PBE gives ordered Mg₀.₅Zn₀.₅F₂ [I4₁/amd, no. 141] a mean electron mass of 0.46 electron masses.

r²SCAN gives t-ZrO₂ (uniaxial [001] strain of +1%) a calculated smallest direct gap of 4.806 eV. In experiments on ZrO2 (tetragonal, P42/nmc), the smallest direct gap is 5.87 eV (film, nanostructure, 5 nm layers in Al2O3 nanolaminate, Al2O3 absorption subtracted, optical transmission and reflection).

PBEsol gives NbLiO₃ [P2₁/c, no. 14] (ε = +3% along [010], all other strain components zero) (remark: doubtful) a mean electron mass of 5.23 electron masses.

PBE gives GeSiN₂O [Cm, no. 8] (ε = +3% along [010], all other strain components zero) a mean electron mass of 0.44 electron masses.

SCAN gives TaTiSi [Pnma, no. 62] a density of states within about 0.4 eV of the Fermi level of 0.534 states/eV per atom.

PET-MAD-S 1.6 (machine-learned potential) gives B₈N₇P [Pm, no. 6] (uniaxial [010] strain of +0.8%) an energy relative to the unstrained cell of 0.918 meV/atom and a uniaxial stress, positive in tension of 5.430 GPa.

PBE predicts that enargite Cu₃AsS₄ ((001) plane strained biaxially by +1%) has a volume of 18.9 Å³ per atom. Experimentally, unstrained Cu3AsS4 (Pmn21) has a volume of 18.46 Å³/atom (diffraction).

r2SCAN+rVV10 predicts that InAlP2 [P-4m2] (+0.5% uniaxial strain along [001]) has an energy relative to the unstrained cell of 0.133 meV/atom and a uniaxial stress, positive in tension of 0.366 GPa.

SevenNet-l3i5 (machine-learned potential) gives AlInSc₂O₆ [R3, no. 146] (R3 ordering, 100% unlike pairs) an energy relative to the R3 order with 46% unlike pairs of 1.254 meV/atom.

PBEsol gives Al₅GaSb₃As₃ [Pm, no. 6] (uniaxial [001] strain of +1.5%) a calculated band gap of 0.45 eV.

PET-MAD-S 1.6 (machine-learned potential) gives Ga₂NP [P3m1, no. 156] (ε = +2.4% along [0001], all other strain components zero) a lowest optical phonon at the zone centre (negative if imaginary) of 105.0 cm⁻¹.

PET-MAD-S 1.6+D3(BJ) (machine-learned potential) gives GeSn3O8 [C2/m] a volume of 11.3 Å³ per atom.

PET-OMat-S (machine-learned potential) gives Ge₅C₃ [P4̄3m, no. 215] (uniaxial [001] strain of +1%) (remark: without LO-TO splitting) a top optical phonon of 594 cm⁻¹.

PBE gives GeSi₁₁ [Cm, no. 8] ((001) plane strained biaxially by +2.4%) a longest distance from Ge to its first shell of neighbours of 2.466 Å and a strain normal to the (001) plane of -1.383 %.

PBEsol gives NiPtCoFe [Pmmm, no. 47] (ε = -1.5% along [010], all other strain components zero) (remark: doubtful: the k-mesh, or the interpolation on it, may be too coarse) a density of states within about 0.2 eV of the Fermi level of 0.726 states/eV per atom, a mean Fermi velocity of 3.670 10⁵ m/s and a spin polarisation near the Fermi level of -35.35 %.

PET-OMAD-S (machine-learned potential) predicts that Al₃As₂Sb [Cm, no. 8] has a lowest optical phonon at the zone centre (negative if imaginary) of 47.00 cm⁻¹.

LDA gives rock-salt TiN [Fm-3m] a volume of 9.1 Å³ per atom. In experiments on it, the volume is 9.51 Å³/atom (diffraction).

PBEsol gives Ti3Mo3Al2C4 [P-3m1] (at 8 GPa) a volume of 11.8 Å³ per atom.

PET-OMat-S+D3(BJ) (machine-learned potential) predicts that Ga₂B₂AsPSb₂ [Pm, no. 6] has a bulk modulus of 80 GPa.

optB88-vdW gives a sheet of InOCl (remark: without LO-TO splitting) a top optical phonon of 607 cm⁻¹.

PBE predicts that PbZrO3 [Amm2] (+2% uniaxial strain along [010]) has a calculated smallest direct gap of 2.933 eV.

PBE+D3(BJ) gives Mo₂WNbS₈ [Imm2, no. 44] ((010) plane strained biaxially by +1%) a volume of 17.9 Å³ per atom.

PBEsol predicts that TiSrO₃ [Pnma, no. 62] (using the SrHfO₃ cell parameters) (remark: doubtful) has a hole mass (harmonic mean over directions) of 1.245 m_e.

PBE gives Si₇C [Amm2, no. 38] ((001) plane strained biaxially by -1.2%) a volume of 17.4 Å³ per atom.

PBE predicts that Co₂OS [P4̄m2, no. 115] (FM spin arrangement) has an energy of formation of -0.41 eV per atom.

PBE gives AlZn₃Pt₃Ge [Amm2, no. 38] (using the Pt₃Zn₃AlSn cell parameters) a mean distance to the nearest neighbour of 2.617 Å and a mean distance from the Ge site to its 10 nearest neighbours of 2.789 Å.

PBE predicts that SrCd2Sb2 [P-3m1] has a volume of 31.9 Å³ per atom. Measurements on it find a volume of 30.04 Å³/atom (diffraction).

PBEsol gives a nanosheet of FeZn₂O₆ (remark: doubtful) a net moment of 0.00 μB per atom.

PBEsol predicts that a nanosheet of GaSBr (ε_biax = -0.5% in plane) has a hole mass (harmonic mean over directions) of 0.428 m_e, an energy relative to the unstrained cell of 0.516 meV/atom and a mean in-plane stress, positive in tension of -0.440 N/m.

PBEsol gives SnZrCaBaO₆ [F4̄3m, no. 216] a calculated band gap of 3.93 eV.

PBE predicts that TlCuO₂ [P6₃/mmc, no. 194] has a calculated band gap of 0.00 eV.

PBE predicts that tetragonal perovskite HfSrO₃ (uniaxial [100] strain of +0.75%) has a lattice constant c of 8.314 Å, a density of 7.474 g/cm³, a mean distance to the nearest neighbour of 2.196 Å, a shortest distance from Sr to its first shell of neighbours of 2.641 Å, a longest distance from Sr to its first shell of neighbours of 2.911 Å and a mean transverse strain of -0.174 %. Experimentally, unstrained HfSrO3 (perovskite) has a density of 7.74 g/cm³ (from unit-cell volume).